At the DFT-PBE level, Ti2TaNb in F-43m shows a volume of 17.7 Å³ per atom. According to r²SCAN+U, CsNa2FeF6 in C2/m has a volume of 19.1 Å³ per atom. At the r²SCAN+rVV10 level, SrAl2Se4 in I-4 shows a volume of 27.1 Å³ per atom. According to r²SCAN+rVV10, Cs8Se3 in Pm-3m has a volume of 55.7 Å³ per atom. At the DFT-r2SCAN level, L12-ordered Fe3Pt shows a volume of 13.1 Å³ per atom. Experiment gives it a volume of 12.97 Å³/atom (diffraction). According to DFT-r2SCAN, GdYO3 in P3m1 has a volume of 13.9 Å³ per atom. At the DFT-r2SCAN level, YAgAl in P-62m shows a volume of 21.3 Å³ per atom. According to r²SCAN+rVV10, CsZn3AlSe5 in P2221 has a volume of 25.2 Å³ per atom. At the DFT-r2SCAN level, TaNb5Si4 in P4/m shows a volume of 15.8 Å³ per atom. At the r²SCAN+U level, Ni5Cr2O8 in Immm shows a volume of 9.6 Å³ per atom. According to r²SCAN+rVV10, Rb2Hg(TeO3)2 in R-3m has a volume of 18.8 Å³ per atom. According to HSE06+D3, Mo2TcO8 in C2/m has a volume of 13.7 Å³ per atom. At the DFT-r2SCAN level, Ca2HgTeO6 in P21 (without spin polarization) shows a volume of 13.1 Å³ per atom. At the DFT-HSE06 level, Cs2PdBi2 in Cmcm shows a volume of 42.9 Å³ per atom. According to DFT-PBE, Er4Mg3In in Im-3m (without spin polarization) has a volume of 26.4 Å³ per atom. At the DFT-r2SCAN level, RbPdF6 in R-3 shows a volume of 15.2 Å³ per atom. At the DFT-PBE level, SmTl in I41/amd shows a volume of 29.2 Å³ per atom. In experiments on SmTl (Pm-3m), the volume is 28.09 Å³/atom (diffraction). According to r²SCAN+rVV10, TiPN3 in Pm has a volume of 12.6 Å³ per atom. At the DFT-r2SCAN level, Co4Cr16O39 in Pmm2 shows a volume of 9.4 Å³ per atom. According to r²SCAN+D4, XeO2F2 in Fmm2 has a volume of 16.1 Å³ per atom. At the DFT-PBE level, Cs2NbTe3 in C2/m shows a volume of 44.1 Å³ per atom. At the DFT-PBE level, KSrBi in P4/nmm shows a volume of 46.9 Å³ per atom. At the DFT-r2SCAN level, AuCu3-type LuPt3 (without spin polarization) shows a volume of 16.6 Å³ per atom. Experiment gives LuPt3 (Pm-3m) a volume of 16.33 Å³/atom (diffraction). At the DFT-r2SCAN level, LaMoO3 in R-3c shows a volume of 13.1 Å³ per atom.